Benchmark for olivine NaMnPO4 (Pnma)

Density
- measured: 3.41 g/cm³ (natrophilite, natural mineral)
- measured: 3.47 g/cm³ (natrophilite, single crystal, calculated from measured cell, X-ray cell)
- calculated, HSE06: 3.44 g/cm³

Band gap
- measured: 5.18 eV (powder, UV-vis absorption)
- calculated, HSE06: 4.86 eV

Volume
- measured: 11.46 Å³/atom (diffraction)
- calculated, HSE06: 11.94 Å³/atom
- calculated, PBE+U: 12.35 Å³/atom